First-principles data

1. NiWSe₄ (space group P2/c, monoclinic): HSEsol (remark: doubtful: a missing or small moment may come from starting with too little spin, or none) calculated band gap 0.00 eV
2. CsRb₂InBr₃Cl (space group Pm, monoclinic): HSE06 hybrid DFT calculated band gap 4.12 eV
3. ordered Mg₀.₆Zn₀.₄O (space group I4/mmm, tetragonal), P = 3 GPa: SCAN+rVV10 calculated band gap 2.86 eV
4. ordered Y₂In₁.₅Ga₀.₅Se (space group Pm, monoclinic), under uniaxial strain of +1.6% in the [010] direction: HSE06 hybrid DFT calculated band gap 0.00 eV
5. CsPbO₆I (space group P312, trigonal), cell parameters taken from CsGeO₆I: PBEsol+D3 calculated band gap 2.31 eV
6. rock-salt SrO (space group Fm-3m): HSE06 hybrid DFT calculated band gap 4.79 eV [measured: band gap 5.8 eV]
7. MgCd3S3Te (space group Pmn21): r²SCAN+D4 calculated band gap 1.94 eV
8. Sc₂SbSe (space group R3̄m, rhombohedral): AM05 calculated band gap 0.00 eV
9. Mg7ZnSi4 (space group P-43m): SCAN calculated band gap 0.00 eV
10. Hf₂ZrCN₂ (space group I4mm, tetragonal): HSE12s+SOC calculated band gap 0.00 eV
11. Na₂ZrBr₆ (space group Fm3̄m, cubic): HSE06 hybrid DFT calculated band gap 3.62 eV
12. In₂Al₅As₅Bi₂ (space group R3m, rhombohedral): HSE06 hybrid DFT calculated band gap 0.42 eV
13. Ba₂Sc₂O₅ (space group P4/mmm, tetragonal): SCAN+rVV10 calculated band gap 1.82 eV
14. La2AuSi (space group Amm2): N12 calculated band gap 0.00 eV
15. cubic antiperovskite Ca3GeO (space group Pm-3m), at 8 GPa: DFT (PBEsol) calculated band gap 0.00 eV [measured: Ca3GeO (Imma) at ambient pressure: band gap 0.8 eV (powder, diffuse reflectance)]
16. magnesium silicide (space group Fm3̄m, cubic), under uniaxial strain of -2.4% in the [001] direction: r²SCANh calculated band gap 0.61 eV [measured: unstrained Mg2Si (Fm-3m): band gap 0.78 eV (0 K)]
17. Sn₃S₄Se₂ (space group Cm, monoclinic): r²SCAN+rVV10+SOC calculated band gap 1.24 eV
18. ordered In₀.₅Al₀.₅As₀.₇₅Sb₀.₂₅ (space group Pmm2, orthorhombic): HSE06 hybrid DFT calculated band gap 1.02 eV
19. Al₂In₂NP₃ (space group Cm, monoclinic): PBE0 calculated band gap 1.39 eV
20. SrLaPt₄ (space group C2/m, monoclinic): HISS calculated band gap 0.00 eV
21. TiW₂C₂ (space group Immm, orthorhombic): DFT (PBEsol) calculated band gap 0.00 eV
22. Ge₃Si₂C (space group P3m1, trigonal), +0.8% (112̄0) biaxial strain: HSE06 hybrid DFT calculated band gap 0.00 eV
23. W2MoCr (space group Fm-3m): HSE06 hybrid DFT calculated band gap 0.00 eV
24. ZnRh2O4 (space group Fd-3m): DD-RSH-CAM calculated band gap 3.88 eV [measured: band gap 2.2 eV (spinel, approximate)]
25. magnesium telluride (space group F4̄3m, cubic): DFT-LDA calculated band gap 2.18 eV [measured: band gap 3.5 eV (quoted in the Experimental column of Table 1)]
26. Cs₂HOCl (space group P2₁/m, monoclinic), cell parameters taken from Rb₂HOCl: mTASK calculated band gap 6.84 eV
27. TaAuAl (space group I4mm, tetragonal): HSE12s calculated band gap 0.00 eV
28. fluorite-type strontium chloride (space group Fm3̄m, cubic): evGW0@r²SCAN calculated band gap 8.01 eV [measured: band gap 7.5 eV]
29. Y2Ge2O7 (space group C2/m), +2% biaxial strain in the (001) plane: GW (G0W0 from r²SCAN) calculated band gap 6.29 eV
30. monoclinic tungsten(VI) oxide (space group P2₁/c, monoclinic), under uniaxial strain of -3% in the [100] direction: HSE06 hybrid DFT calculated band gap 3.11 eV [measured: unstrained WO3 (P21/c): band gap 2.6 eV (bulk)]
31. PtCu₂Al (space group I4̄m2, tetragonal), cell parameters taken from PtNi₂Al: HSE06 hybrid DFT calculated band gap 0.00 eV
32. VRu₂ (space group Immm, orthorhombic), +1.6% (100) biaxial strain: HSE06 hybrid DFT calculated band gap 0.00 eV